DFT-PBEsol run on dizirconium carbide (Zr2C) (space group R-3m) finished: resistivity from phonons at 300 K (in the basal plane) = 18.14 μΩ cm, resistivity from phonons at 300 K (along c) = 36.58 μΩ cm, electron-phonon coupling constant λ = 0.313, electrons' mean free path at 300 K = 7.610 nm
DFT-PBEsol run on HfPtAuCu (space group I-4m2) finished: bulk modulus = 194 GPa
PBE0 run on zinc-blende BP (space group F-43m), +1% uniaxial strain along [110] finished: volume = 11.6 Å³ per atom [lab value: unstrained BP (F-43m): volume = 11.77 Å³/atom (diffraction)]
DFT-PBEsol run on Zr2N (space group I41/amd), +4.5% (001) biaxial strain finished: theoretical band gap = 0.00 eV
DFT (r2SCAN) run on nickel monoboride (NiB) (space group P63/mmc) finished: resistivity times mean free path, ρλ (in the basal plane) = 6.977 10⁻¹⁶ Ω m², resistivity times mean free path, ρλ (along c) = 7.305 10⁻¹⁶ Ω m²
DFT-PBEsol run on Ca3SSe2 (space group P-3m1) (remark: without LO-TO splitting) finished: top optical phonon = 285 cm⁻¹
DFT (LDA) run on Ga2AlBAs4 (space group P3m1) (remark: doubtful: it includes the strain energy of another functional's geometry) finished: energy of formation = -0.10 eV per atom
PET-MAD-S 1.6 (machine-learned potential) run on VMoSi2 (space group Pmm2) (remark: doubtful: it relaxed to a cell whose proportions differ from the given one's by over 8%) finished: volume = 13.6 Å³ per atom
vdW-DF-cx run on MgCdO2 (space group R-3m) finished: energy of formation = -2.06 eV per atom
rVV10 run on BCl (space group P42/nmc) finished: lowest optical phonon at the zone centre (negative if imaginary) = 31.32 cm⁻¹
rVV10 run on Ga2Si4O11 (space group P-1) finished: shear modulus (Hill average) = 30.86 GPa, Young's modulus (Hill average) = 79.71 GPa, Poisson's ratio (Hill average) = 0.291
r²SCAN+D3(BJ)-ATM run on Te3SeO8 (space group C2), pressure: 2 GPa finished: volume = 13.9 Å³ per atom [lab value: Te3SeO8 (P-1) at ambient pressure: volume = 14.64 Å³/atom (diffraction)]
DFT-PBEsol run on CrB3 (space group R-3m) finished: energy of formation = -0.30 eV per atom
DFT (r2SCAN) run on Al4GaN5 (space group Immm) finished: theoretical smallest direct gap = 4.166 eV
r²SCAN+D3(BJ) run on LiAlS2O8 (space group C2/m) finished: theoretical smallest direct gap = 7.029 eV
PET-MAD-S 1.6 (machine-learned potential) run on Zr2RuHg (space group P4/mmm) (remark: without LO-TO splitting) finished: top optical phonon = 220 cm⁻¹